BiGaMg₂O₆ in R3, rhombohedral was studied in DFT (PBEsol), where its mean atomic volume equals 11.0 Å3/atom.
Within PET-OMat-S (machine-learned potential), Zn₅SrSe₆ in C2/m, monoclinic is found to have a mean atomic volume of 22.3 Å3/atom.
Within r²SCAN+D3(BJ), EuOI in P4/nmm is found to have a mean atomic volume of 24.6 Å3/atom. When it is measured, the volume is 24.41 Å³/atom (diffraction).
Sr₄GeSeBr₂ in P2/m, monoclinic was studied in r²SCAN+D3(BJ), where its mean atomic volume equals 33.0 Å3/atom.
Al₃Zn₂NiY₃ in P-62m, hexagonal (+2% uniaxial strain parallel to [0001]) was studied in MACE-MPA-0 (machine-learned potential), where its mean atomic volume equals 20.0 Å3/atom.
B₆NP₅ in Pmm2, orthorhombic ((001) in-plane biaxial strain of -1.5%) was studied in GFN1-xTB (tight binding), where its mean atomic volume equals 10.7 Å3/atom.
Within rev-vdW-DF2, GePTe3 in R-3 is found to have a mean atomic volume of 28.7 Å3/atom.
Within HSE12s, Ca3Ta2O3S4 in P63 is found to have a mean atomic volume of 18.6 Å3/atom.
Within DFT (PBEsol), TaNb2N3 in Immm (at 3 GPa) is found to have a mean atomic volume of 10.4 Å3/atom.
Within DFT (PBEsol), FePtPdCu in F-43m is found to have a mean atomic volume of 13.3 Å3/atom.
Pt₂Ni in Cmmm, orthorhombic was studied in EAM (force field), where its mean atomic volume equals 13.5 Å3/atom.
Within r2SCAN meta-GGA, Ba5SnS6 in C2/m (-1.5% biaxial strain in the (100) plane) is found to have a mean atomic volume of 31.3 Å3/atom.